With WC, we obtain for MgCdZn2Si2O8 in C2 (-1.5% (010) biaxial strain) a m_e* of 0.35 mₑ. Calculations on PtNiAgCu5 in Pmm2 (+0.75% uniaxial strain along [001]) with PW91 yield a DOS within ~0.2 eV of E_F of 0.459 states/eV per atom. With Tersoff (force field), we obtain for silicon carbide in Cm (remark: doubtful: it relaxed to a cell whose proportions differ from the given one's by over 8%) an atomic volume of 10.5 Å^3/atom. Experimentally, SiC (R3m) has a volume of 10.35 Å³/atom (diffraction). With PBE+D3(BJ), we obtain for TiPtTe4 in P2/m a mean bond length between the Te site and its 3 nearest neighbours of 2.738 angstrom. Calculations on Sn5SSe9 in P3m1 with PBE+D3(BJ) yield a m_e* of 0.27 mₑ. Calculations on rocksalt magnesium selenide (under uniaxial strain of +0.75% in the [110] direction) with r2SCAN yield a static dielectric constant of 17.5. With PBE+D4, we obtain for Ga2AlNAs2 in Imm2 an atomic volume of 18.2 Å^3/atom. With LDA, we obtain for GeSi2C2Sn in Cm (-1.5% (100) biaxial strain) an atomic volume of 14.3 Å^3/atom. With LDA, we obtain for FePSe3 in R-3 a DOS within ~0.2 eV of E_F of 0.532 states/eV per atom. Calculations on Cd2SeTe in Pmmn with r2SCAN yield a DOS within ~0.2 eV of E_F of 0.214 states/eV per atom. With PBE+D3, we obtain for thortveitite-type In2Ge2O7 in C2/m (+1.2% uniaxial strain along [001]) a harmonic mean of the directional hole effective masses of 1.368 mₑ. With PBE+D3(BJ), we obtain for Ga2TeSe in R3m a computed E_g^dir of 0.308 eV. Experiment gives GaTe0.5Se0.5 (alloy, monoclinic, C2/m) a band gap of 1.8 eV (nanostructure, photoluminescence). With PBEsol, we obtain for AgCuAu2Sn2 in Cmcm (+2.4% biaxial (001) strain at constant perpendicular cell length) (remark: doubtful) an elastic strain energy of 15.20 meV per atom. Calculations on ZrSi2O6 in C2 with PBEsol yield an atomic volume of 15.6 Å^3/atom. With r2SCAN, we obtain for hcp magnesium (external pressure of 2 GPa) a dilatation ΔV/V of -4.440 %. With r2SCAN, we obtain for VNb2O7 in Cm a largest single-site spin moment (m_max) of 1.060 Bohr magnetons. With PBE, we obtain for TaW3C2N2 in Pmm2 (+2% (001) biaxial strain) a DOS within ~0.2 eV of E_F of 0.226 states/eV per atom. Calculations on Fe9PtPdNi in Amm2 (-4.5% biaxial (100) strain at constant perpendicular cell length) with PBEsol yield a DOS within ~0.4 eV of E_F of 1.467 states/eV per atom, a spin polarization around the Fermi energy of 16.97 %, a largest single-site spin moment (m_max) of 1.947 Bohr magnetons and an average in-plane stress (σ_xx + σ_yy)/2 (tensile > 0) of -14.37 GPa. With GFN1-xTB (tight binding), we obtain for indium arsenide (+2.25% (110) biaxial strain) a lowest q = 0 optical phonon frequency ν_opt (minus sign if imaginary) of 216.0 1/cm. Calculations on FePtNi2 in P2/m (+1.5% (010) biaxial strain) with MACE-MPA-0 (machine-learned potential) yield an elastic strain energy of 4.389 meV per atom and an average in-plane stress (σ_xx + σ_yy)/2 (tensile > 0) of 3.531 GPa. With PBEsol, we obtain for Na3Cu5O4 in Cm (-1.6% (001) biaxial strain) (remark: doubtful) an average in-plane stress (σ_xx + σ_yy)/2 (tensile > 0) of -1.148 GPa. Calculations on Ba2MnMoO6 in Fm-3m (external pressure of 4.5 GPa) with LAK yield a DOS within ~0.2 eV of E_F of 0.264 states/eV per atom, a spin polarization around the Fermi energy of 6.44 % and a largest single-site spin moment (m_max) of 4.272 Bohr magnetons. In experiments on Ba2MnMoO6 (Fm-3m) at ambient pressure, the ordered moment is 3.87 μB (for Mn, 1.5 K, neutron powder diffraction). With PET-MAD-S 1.6 (machine-learned potential), we obtain for gray antimony (Sb) (-0.5% (0001) biaxial strain) an atomic volume of 31.6 Å^3/atom. In experiments on unstrained Sb (R-3m), the volume is 29.96 Å³/atom (4 K, diffraction). With PBEsol, we obtain for W2MoGe3Si3 in Cm an atomic volume of 14.1 Å^3/atom.